Simulation summary

Crystal  Symmetry  Case  Method  Calculated E_gap [eV]  experiment
TaIrSi  Pnma  (110) surface, 4.9 Å film  r2SCAN meta-GGA  0.0  -
half-Heusler BiNiSc  -  -  HSE06 hybrid DFT  0.3  -
Cs2MgSn  Cmcm  -  PBEsol+D3  0.3  -
SnIn2Pd5CuSb  Pm  -  r2SCAN meta-GGA  0.0  -
Rb2TeCl2Br4 (101)  I4/m  film thickness 6.1 Å  HSEsol+SOC  2.9  -
W2VGe3Si3 (110)  I4mm  film thickness 6.8 Å  r2SCAN meta-GGA  0.0  -
Ba2PN3 (110)  Cmcm  film thickness 16.4 Å  HSE06 hybrid DFT  1.5  -
carborundum  Cmc21  -  DFT (PBEsol)  1.9  SiC (phase not stated): band gap 3.26 eV
Ca4AlSn3  I4/mcm  -  HSE06 hybrid DFT  0.0  -
CuLaSrSe3 (010)  P21/m  film thickness 8.2 Å  HISS+SOC  2.8  -
PdTi2N (11-20)  R-3m  film thickness 5.9 Å  HISS  0.0  -
AlHf2B6 (10-10)  P6/mmm  film thickness 4.6 Å  r2SCAN meta-GGA  0.0  -
rubidium hexabromotellurate(IV)  I4/m  (101) surface plane, film thickness 18.6 Å  HSE06 hybrid DFT  2.9  bulk Rb2TeBr6 (Fm-3m): optical gap 2.07 eV (powder, UV-visible absorption edge)
AlGa2AsSe3 (010)  Cm  film thickness 3.9 Å  r2SCAN+D3(BJ)-ATM  2.9  -
Ga2Cd4AgCuSe8  Pm  -  TM  0.5  -
GaBi3S3Te2Se  Pm  -  DFT-LDA  0.6  -
Ag2Al2SSe3  C2  (100) surface, 5.4 Å film  TASK  2.4  -
Al3Cu2NiZr3 (10-10)  P-62m  film thickness 22.5 Å  HISS  0.0  -
AuRbCsP  Ama2  -  DD-RSH-CAM  1.9  -
SnGe3STe2Se  P1  -  r2SCAN meta-GGA  0.4  -
C2N2H5Cl  Cmc21  -  evGW0@r2SCAN  9.5  -
CrTa3Ti4N6  C2/m  -  PBEsol+DMFT  0.0  -
Mn4Cr3 (001)  I4/mmm  film thickness 9.7 Å  HSE06 hybrid DFT  0.0  -
dizirconium carbide  R-3m  -  DFT (PBEsol)  0.0  -
CaBaGe  Pnma  -  HSE06 hybrid DFT  0.7  -
BeCa2N2 (100)  I4/mmm  film thickness 3.5 Å  HSE06 hybrid DFT  0.9  -
Al5CuNi3Ir (110)  P4mm  film thickness 4.1 Å  HISS  0.0  -
zircon gadolinium orthovanadate (100)  -  film thickness 7.2 Å  r2SCAN meta-GGA  3.5  -
Ru5VTa2 (100)  Pbam  film thickness 10.7 Å  BEEF-vdW  0.0  -
Ta4FeRh  P4/mcc  (101) surface, 7.8 Å film  HSE06 hybrid DFT  0.0  -
IrBaGe (100)  P4/nmm  film thickness 8.4 Å  HSE06 hybrid DFT  0.0  -
CuAgTlAlS4  I-4  -  M08-SO  3.3  -